When orthorhombic Cu2Rh (Cmcm) is calculated with r2SCAN-L, the mean atomic volume is 13 Å³/atom.

When triclinic ordered Ba2HgAs0.5P1.5 (P1) (Cm atomic arrangement with 44% mixed pairs) is calculated with r2SCAN, the mean atomic volume is 31 Å³/atom.

When rhombohedral Cu6Ge (R-3m) is calculated with PBEsol, the mean atomic volume is 12 Å³/atom.

We ran LDA on trigonal Hg5MgS2Te4 (P3m1) (+2.4% (0001) biaxial strain) and found that its mean atomic volume is 31 Å³/atom.

When rhombohedral ordered HgSe0.75Te0.25 (R3m) (+2% (0001) biaxial strain) is calculated with OFR2, the mean atomic volume is 31 Å³/atom.

When cubic AuAgTa6 (Pm-3) is calculated with r2SCAN, the mean atomic volume is 18 Å³/atom.

When orthorhombic Be3PbS3Se (Pmm2) is calculated with HSE06, the mean atomic volume is 19 Å³/atom.

When rhombohedral ZnCuPdSr (R3m) is calculated with HSE06, the mean atomic volume is 22 Å³/atom.

We ran HSEsol on tetragonal ordered Hf0.5Zr0.5TiVRu (P-4m2) and found that its mean atomic volume is 16 Å³/atom.

When orthorhombic WNbTaHfSi2 (Amm2) is calculated with PET-MAD-S 1.6 (machine-learned potential), the mean atomic volume is 16 Å³/atom.

We ran MACE-MPA-0 (machine-learned potential) on orthorhombic BiSb3S3Te3 (Imm2) (pressurized to 2 GPa) and found that its mean atomic volume is 27 Å³/atom.

When Ni5B2 (Cmmm) (spins ferromagnetic) is calculated with PBEsol, the mean atomic volume is 9 Å³/atom.

When tetragonal Pd5Zr3 (P4/mmm) (uniaxial strain ε = +2.25% along [110]) is calculated with r2SCAN, the mean atomic volume is 18 Å³/atom.

When tetragonal ordered PbHf0.5Ti0.5O3 (P4/mmm) (P4/mmm atomic arrangement with 67% mixed pairs) is calculated with HSE06, the mean atomic volume is 13 Å³/atom.

In the lab, unstrained InSb (F-43m) shows a volume of 33.98 Å³/atom (diffraction). We ran r2SCAN on wurtzite indium(III) antimonide (uniaxial strain ε = +2.4% along [0001]) and found that its mean atomic volume is 36 Å³/atom.

We ran LDA on trigonal Ga2AlN3 (P-3m1) and found that its mean atomic volume is 15 Å³/atom.

When MgBeZn4S6 (Cm) is calculated with PET-MAD-S 1.6 (machine-learned potential), the mean atomic volume is 19 Å³/atom.

In experiments on Cl (Cmce), the volume is 27.53 Å³/atom (22 K, diffraction). We ran rVV10 on orthorhombic chlorine (Cl) (Pbca) (remark: doubtful: it relaxed to a cell whose proportions differ from the given one's by over 8%) and found that its mean atomic volume is 26 Å³/atom.

We ran r2SCAN+D3(BJ) on MgBi2Te4 (R-3m) and found that its mean atomic volume is 32 Å³/atom.

We ran r2SCAN on tetragonal TlNaKPO4 (I-4) and found that its mean atomic volume is 16 Å³/atom.

We ran PBEsol on TlPbGeO3F (P-6m2) (at 15 GPa) and found that its mean atomic volume is 16 Å³/atom.

We ran PET-OMat-S (machine-learned potential) on VCo2 (Immm) and found that its mean atomic volume is 11 Å³/atom.

When monoclinic Zr5HfC6 (C2/m) is calculated with r2SCAN, the mean atomic volume is 13 Å³/atom.

We ran r2SCAN on cubic CoLiC4O4 (P-43m) (pressurized to 6 GPa) and found that its mean atomic volume is 15 Å³/atom.